DFT results

TeO3 (R-3c)
functional: diffusion Monte Carlo on cohesion (with LDA's fixed nodes, against r2SCAN)
DMC correction to E_coh: -0.40 eV per atom

Sr4La3Sb4Cl6 (R-3m)
functional: r²SCAN
bulk modulus: 42 GPa

Cs9Cr2P4H5 (C2/m)
functional: r2SCAN+rVV10
E_form: -0.37 eV per atom

AgPO3 (I-4m2)
functional: GGA-PBE
atomic volume: 28.7 A^3/atom
expt.: AgPO3 (P21/c): volume = 13.11 Å³/atom (diffraction)